Computed values

rhombohedral lead silicide (PbSi₃) [R3m], arsenic replacing silicon (next to 3 Pb and 1 Si), doped with 4.76% arsenic
functional: GGA-PBE
remark: doubtful
density of states within about 0.4 eV of the Fermi energy: 0.174 states/eV per atom

orthorhombic GdCo₂Ni₃ intermetallic [Cmmm]
functional: r2SCAN meta-GGA
remark: not the ground state; doubtful: it includes the strain energy of another functional's geometry
E_f: -0.17 eV/atom

AuAg [R-3m], Cd substituting for Au, 25% Cd
functional: GGA-PBE
remark: doubtful
volume change per atom: 1.736 %

rhombohedral BrNNaTi [R3m]
functional: GGA-PBE
remark: doubtful: it includes the strain energy of another functional's geometry
E_f: -0.98 eV/atom

rhombohedral GST-124 [R3m]
functional: rev-vdW-DF2
unit-cell parameter a: 4.283 angstrom
c-axis length: 41.22 angstrom
crystal density: 6.289 g/cm^3
average nearest-neighbor distance: 2.993 angstrom
mean interlayer distance: 13.74 angstrom
experiment: GeSb2Te4 (stable, layered, R-3m): density 6.467 g/cm³ (calculated from lattice parameters)

MnCoB2 [Pmn21], (100) surface, 9.1 Å film
functional: GGA-PBE
calculated bandgap energy: 0.00 eV

orthorhombic HInO₂ [Pmn2₁], (1 0 0) face, 8.2-Å-thick slab
functional: revPBE
IP: 5.97 eV

tetragonal lithium nitride hydride [I4₁/a], (0 0 1) face, 9.8-Å-thick slab
functional: r2SCAN meta-GGA
calculated direct gap E_g,dir: 1.415 eV

alpha-cristobalite silicon(IV) oxide [P4₁2₁2], (1 0 0) face, 5.0-Å-thick slab
functional: GGA-PBEsol
calculated direct gap E_g,dir: 5.788 eV
experiment: bulk SiO2 (P42/mnm): optical gap 8.75 eV (single crystal, 290 K, optical absorption threshold)

alpha-copper indium selenide, (1 1 0) face, 6.2-Å-thick slab
functional: MACE-MPA-0 (machine-learned potential)
E_surf: 0.33 J/m^2

cubic indium digermanate [Fd3̄m]
functional: GGA-PBE
mean atomic volume: 10.9 A^3/atom
experiment: In2Ge2O7 (C2/m): volume 12.54 Å³/atom (diffraction)

hexagonal scandium gold germanide (ScAuGe) [P6₃mc], (112̄0) face, 6.5-Å-thick slab
functional: r2SCAN meta-GGA
density of states within about 0.2 eV of the Fermi energy: 0.359 states/eV per atom

In2Al3As5 [Imm2], Ge substituting for As (site 1 of 3), 20% Ge
functional: PBE+D3(BJ)
calculated HOMO-LUMO energy gap ΔE_HL: 0.000 eV

tetragonal niobium monophosphide [I4₁md], (1 1 0) face, 5.9-Å-thick slab
functional: GGA-PBE
E_vac − E_F: 3.66 eV

C54 TiSi2 [Fddd], (001) surface, 4.3 Å film
functional: GGA-PBEsol
density of states within about 0.2 eV of the Fermi energy: 0.793 states/eV per atom

monoclinic HfSe₃TaTe [Pm], sulfur replacing selenium (site 4 of 6), 1/12 substitution
functional: r2SCAN+D3(BJ)
substitutional energy: -0.51 eV

WZ aluminium arsenide, (101̄0) face, 14.0-Å-thick slab
functional: rSCAN
IP: 5.63 eV
experiment: AlAs (F-43m): ionisation energy 6 eV

rhombohedral chromium silicon tritelluride [R3̄], two-dimensional structure, 2 layers thick
functional: vdW-DF-cx
effective mass of electrons: 0.63 m_e

D022 titanium trialuminide, (1 0 0) face, 5.7-Å-thick slab
functional: RPBE
density of states within about 0.2 eV of the Fermi energy: 0.833 states/eV per atom

ZrTiSi2 [P21/m], (010) surface, 5.5 Å film
functional: PET-MAD-S 1.6 (machine-learned potential)
E_surf: 1.97 J/m^2

monoclinic As₂BIn₄Sb₃ [Cm], tin replacing indium (next to 4 Sb), 1/12 substitution
functional: PW91
density of states within about 0.4 eV of the Fermi energy: 0.141 states/eV per atom

Al2CS [P3m1], (11-20) surface, 3.4 Å film
functional: GGA-PBEsol
calculated bandgap energy: 1.82 eV

Sr2HfSnO6 [Pmna]
functional: r2SCAN meta-GGA
remark: doubtful: it includes the strain energy of another functional's geometry
E_f: -3.13 eV/atom

hübnerite (manganese tungsten oxide), (0 0 1) face, 5.0-Å-thick slab
functional: GGA-PBEsol
average nearest-neighbor distance: 1.821 angstrom
vertical distance between the film's topmost and bottommost nuclei: 4.275 angstrom
minimum interatomic distance: 1.787 angstrom

Fe3CoB2 [Fmm2], (110) surface, 7.2 Å film
functional: r2SCAN meta-GGA
remark: doubtful: it includes the strain energy of another functional's geometry
E_surf: 2.63 J/m^2

cubic calcium titanium trioxide [Pm3̄m], neutral oxygen vacancy, pure-element reservoirs, 40-atom supercell
functional: r2SCAN meta-GGA
remark: doubtful
defect formation enthalpy ΔH_f: 5.71 eV

rhombohedral BiSbSe₂Te [R3m], two-dimensional structure, 2 layers thick
functional: PBE+D3(BJ)
IP: 5.29 eV

orthorhombic strontium nickel oxide (SrNiO₂) [Cmcm], (0 0 1) face, 5.6-Å-thick slab
functional: r2SCAN+rVV10
largest atomic spin magnetic moment: 1.525 μ_B

trigonal vanadium molybdenum arsenide (VMoAs₂) [P3̄m1], (101̄0) face, 5.7-Å-thick slab
functional: DFT-LDA
remark: doubtful: it includes the strain energy of another functional's geometry
E_surf: 1.49 J/m^2

cubic GeSi₇ [P4̄3m], neutral germanium antisite on the silicon site (next to 1 Ge and 3 Si), Ge-rich environment, 32 atoms per supercell
functional: GGA-PBE
remark: doubtful: it includes the strain energy of another functional's geometry
defect formation enthalpy ΔH_f: 0.07 eV

YAlSc4In2N8 [C2/m]
functional: r2SCAN meta-GGA
directionally averaged hole effective mass (harmonic mean): 0.517 m_e
mixing enthalpy with respect to P2/m YSc₂InN₄ and P2/m AlSc₂InN₄: 31.32 meV/atom

SnPtSe4 [C2/m], sheet, 1 layer
functional: PBE+rVV10L
IP: 5.45 eV